{"compound": "PbMgSeTe", "space_group": "P4mm", "method": "DFT (PBEsol)", "volume [Å³ per atom]": 28}
{"compound": "C12H12S4", "space_group": "#14", "system": "8 GPa", "method": "r2SCAN+D3(BJ)", "volume [Å³ per atom]": 8, "measured": "C12H12S4 (P21/c) at ambient pressure: volume 10.66 Å³/atom (296 K, diffraction)"}
{"compound": "Pd5SnPb", "space_group": "#123", "system": "-1% [001] uniaxial strain", "method": "r2SCAN meta-GGA", "volume [Å³ per atom]": 18}
{"compound": "TiPd3", "space_group": "Pmmn", "method": "MACE-MPA-0 (machine-learned potential)", "volume [Å³ per atom]": 15, "measured": "TiPd3 (Pm-3m): volume 13.94 Å³/atom (diffraction)"}
{"compound": "Mg2Cu5O7", "space_group": "Imm2", "method": "PET-OMat-S (machine-learned potential)", "remark": "doubtful: it relaxed to a cell whose proportions differ from the given one's by over 8%", "volume [Å³ per atom]": 12}
{"compound": "Al6N2P3As", "space_group": "#156", "system": "biaxially strained by -1% in the (0001) plane", "method": "SCAN+rVV10", "volume [Å³ per atom]": 17}
{"compound": "Rb2KNF6", "space_group": "#225", "method": "SCAN+rVV10", "volume [Å³ per atom]": 15}
{"compound": "AgCu", "space_group": "#11", "system": "-0.75% [001] uniaxial strain", "method": "MACE-MPA-0 (machine-learned potential)", "volume [Å³ per atom]": 15}